DFT (PBEsol) predicts that MgCdZn2O4 (Pm) (+2% biaxial strain in the (010) plane, other dimensions held) has a mean nearest-neighbor separation of 2.014 Å, a shortest Mg–neighbor distance in the first coordination shell of 1.954 Å and a longest Mg–neighbour distance in the first coordination sphere of 2.034 Å.

HSE06+BSE gives trigonal Zn3SiSe2F6 (P-3m1) (in the Zn3SiS2F6 lattice) a refractive index n at 589 nm with electron-hole interaction of 2.115.

vdW-DF3-opt1 predicts that cubic H8P2ClF (F-43m) (remark: doubtful) has a reciprocal of the direction-averaged inverse hole effective mass of 1.343 mₑ.

TASK gives rhombohedral gallium(II) sulfide (R-3m) (-1.2% strain applied along the [11-20] axis) a reciprocal of the direction-averaged inverse hole effective mass of 0.608 mₑ.

DFT (PBEsol) gives cubic Ba2PbTiO6 (Fm-3m) ((001) in-plane biaxial strain of +3%, no out-of-plane cell relaxation) a mean nearest-neighbor separation of 2.200 Å, a shortest O–neighbor distance in the first coordination shell of 1.956 Å and a longest O–neighbour distance in the first coordination sphere of 2.229 Å.

DFT (PBEsol) predicts that monoclinic CaOF (C2/m) (+1.2% equibiaxial strain in (001)) has a strain energy of 0.778 meV per atom and a ⟨σ∥⟩ (tension positive) of 1.691 GPa.

DFT (r2SCAN) gives NbPd2 (Immm) (at 6 GPa) an average volume per atom of 15.2 Å³/atom.

DFT (PBEsol) predicts that Ni3Ag2IrCu9 (Cm) has an E_f of 0.17 eV per atom.

WC predicts that monoclinic TiAlTa2O8 (P2) has a net magnetization of 0.08 μB per atom.

N12 gives monoclinic YBiCu2Te4 (P2/m) a strong-absorption onset (α = 10 μm⁻¹) of 1.617 eV, a 589 nm reflectivity of 52.22 %, an optical constant n at 589 nm of 5.609, a k (589 nm) of 1.810, an optical constant n at 193 nm of 1.279 and a k (193 nm) of 1.979.

rev-vdW-DF2 predicts that GaBiN (R-3m) has an E_f of -0.08 eV per atom.

DFT (PBEsol) gives tetragonal PbZnSe2 (P4/mmm) a mean density of states in a window of roughly ±0.2 eV centred on EF of 0.223 states/eV per atom and an average vF of 7.346 10⁵ m/s.

DFT (LDA) predicts that trigonal ordered Mg0.25Hg0.75S0.75Te0.25 (P3m1) has a calculated electronic band gap of 0.00 eV.

r2SCAN+D3(BJ) gives triclinic sulfur (P-1) (1.5 GPa) (remark: doubtful) a CBM effective mass of 1.01 mₑ.

DFT (PBEsol) gives cubic Zn4P (Pm-3m) an average volume per atom of 19.9 Å³/atom.

r2SCAN+D3(BJ) gives C6H14N2O10 (P-1) an average volume per atom of 8.2 Å³/atom. Experimentally, it has a volume of 8.50 Å³/atom (93 K, diffraction).

MACE-MPA-0 (machine-learned potential) predicts that MgHf4N5 (I4/m) (+1.5% uniaxial strain along [001]) has an average volume per atom of 11.4 Å³/atom.

DFT (LDA) gives tetragonal TiNi6Ga (P4/mmm) (shear strain of +1.8% between the [100] and [001] directions) a mean density of states in a window of roughly ±0.2 eV centred on EF of 0.792 states/eV per atom.

hybrid DFT (HSE06) predicts that orthorhombic Nb6W5Ni (Immm) has a calculated electronic band gap of 0.00 eV.

DFT (LDA) gives tetragonal silicon (P42/mnm) a calculated electronic band gap of 1.19 eV. Measurements on Si (diamond structure, Fd-3m) find a band gap of 1.1 eV (0 K).

MACE-MPA-0 (machine-learned potential) predicts that tetragonal Sr3Sc2O6 (I4/mmm) has an average volume per atom of 15.4 Å³/atom.

DFT (PBEsol) gives tetragonal NbPt2Al5 (I4/mmm) an average volume per atom of 15.2 Å³/atom.

DFT (PBEsol) gives Sn3PtS7Te (R3m) (remark: without LO-TO splitting) an ω_max(Γ) of 333 1/cm.

DFT (PBEsol) gives tetragonal Sc5Ag4Zn (P4/mmm) (-3% strain applied along the [110] axis) a calculated electronic band gap of 0.00 eV.

rSCAN gives rhombohedral Y2IrPd3 (R-3m) (remark: doubtful: it includes the strain energy of another functional's geometry) an E_f of -0.79 eV per atom.

DFT (PBEsol) gives InAl5P5Sb (Cm) an average volume per atom of 22.5 Å³/atom.

rev-vdW-DF2 gives rhombohedral ordered CdSn0.5Ge0.5S3 (R3) an average volume per atom of 21.4 Å³/atom.

DFT (r2SCAN) gives La2Ir3CuIn4 (P-4m2) an average volume per atom of 22.0 Å³/atom.

PET-MAD-S 1.6 (machine-learned potential) gives tetragonal Ga4NPAs2 (P-4m2) a modulus of rigidity (Hill average) of 53.34 GPa, a VRH Young's modulus of 132.9 GPa, an elastic constant C11 of 167.5 GPa, an elastic constant C12 of 35.23 GPa, an elastic constant C13 of 61.08 GPa and an elastic constant C33 of 135.0 GPa.

vdW-DF2 predicts that rhombohedral Lu3O (R-3c) has a mean density of states in a window of roughly ±0.2 eV centred on EF of 0.913 states/eV per atom.

DFT (PBEsol) gives orthorhombic InSnBi (Pnma) ((010) in-plane biaxial strain of +1.5%, no out-of-plane cell relaxation) a mean density of states in a window of roughly ±0.4 eV centred on EF of 0.502 states/eV per atom.

DFT (r2SCAN) predicts that hexagonal ZrAgZn (P-62m) (shear strain of +1.2% between the [0001] and [1-100] directions) has a mean density of states in a window of roughly ±0.2 eV centred on EF of 0.756 states/eV per atom, a strain energy of 0.380 meV per atom and a τ_shear of 0.560 GPa.